With PET-OMAD-S (machine-learned potential), we obtain for Sn$_3$Ca$_2$O$_8$ (C2/m, no. 12) a V/N of 13.8 Å³/atom. With HSE06, we obtain for InNaRbKF$_6$ (F$\bar{4}$3m, no. 216) a V/N of 16.4 Å³/atom. Calculations on Mn2PtGe (P4/mmm) (-3.6% uniaxial strain along [100]) with HSE12 yield a V/N of 15.6 Å³/atom. With MACE-MPA-0 (machine-learned potential), we obtain for Al$_2$ZnLaSi (I4mm, no. 107) a V/N of 19.7 Å³/atom. Calculations on Al4Se3S3 (P1) with r2SCAN yield a V/N of 23.7 Å³/atom. Calculations on In4NSbPAs (Cm) with PBE0 yield a V/N of 25.2 Å³/atom. With HSEsol, we obtain for SnPtLa (P$\bar{6}$m2, no. 187) (-2.4% (11$\bar{2}$0) biaxial strain) a V/N of 23.6 Å³/atom. Experimentally, unstrained SnPtLa (Pnma) has a volume of 23.63 Å³/atom (diffraction). With AM05, we obtain for CuSrSi (P$\bar{6}$m2, no. 187) a V/N of 22.1 Å³/atom. Calculations on NbZr (Fd$\bar{3}$m, no. 227) with BEEF-vdW yield a V/N of 20.3 Å³/atom. With PBEsol, we obtain for ordered HgS$_{0.5}$Te$_{0.5}$ (P$\bar{4}$m2, no. 115) a V/N of 29.9 Å³/atom. Calculations on Pt$_2$HfS$_2$Se$_4$ (Cm, no. 8) with PET-OMAD-S+D3(BJ) (machine-learned potential) (remark: doubtful: it relaxed to a cell whose proportions differ from the given one's by over 8%) yield a V/N of 19.3 Å³/atom. Calculations on TiRb$_2$Cl$_4$Br$_2$ (I4/mmm, no. 139) (+2.4% (001) biaxial strain) with SCAN0 yield a V/N of 29.5 Å³/atom. Calculations on TlKSSe (I2$_1$2$_1$2$_1$, no. 24) with r2SCAN yield a V/N of 32.1 Å³/atom. Calculations on Ni$_2$HfLaGe$_2$ (P$\bar{3}$m1, no. 164) with LDA yield a V/N of 17.4 Å³/atom. With MACE-MPA-0 (machine-learned potential), we obtain for ScInBiO2 (I4mm) (+1.2% biaxial strain in the (001) plane) a V/N of 18.9 Å³/atom. Calculations on ordered Rb$_{0.5}$K$_{1.5}$N$_2$F (Cm, no. 8) with r2SCAN yield a V/N of 19.1 Å³/atom. Calculations on cubic ZnS (-1% (110) biaxial strain) with PBEsol yield a V/N of 18.9 Å³/atom. When unstrained ZnS (F-43m) is measured, the volume is 20.51 Å³/atom (diffraction). Calculations on Ag$_3$PoF (Pm$\bar{3}$m, no. 221) with PBEsol yield a V/N of 19.7 Å³/atom. Calculations on ZnO (R3m, no. 160) with r2SCAN+D4 yield a V/N of 11.7 Å³/atom. In the lab, ZnO (P63mc) shows a volume of 11.80 Å³/atom (diffraction). Calculations on PdPtAgGa (I4/mmm) (+1% biaxial strain in the (001) plane) with HSE06 yield a V/N of 15.5 Å³/atom. With HSE06, we obtain for MnSn$_2$Te$_4$ (C2/m, no. 12) (remark: doubtful: it relaxed to a cell whose proportions differ from the given one's by over 8%) a V/N of 30.9 Å³/atom. Calculations on CuAg$_2$SbS$_4$ (I$\bar{4}$, no. 82) with r2SCAN yield a V/N of 22.4 Å³/atom. With PBEsol, we obtain for NbRbS$_3$ (Amm2, no. 38) a V/N of 23.5 Å³/atom. With optB86b-vdW, we obtain for NiPt$_2$Ru$_3$ (P4/mmm, no. 123) (+1.5% (100) biaxial strain) a V/N of 13.9 Å³/atom.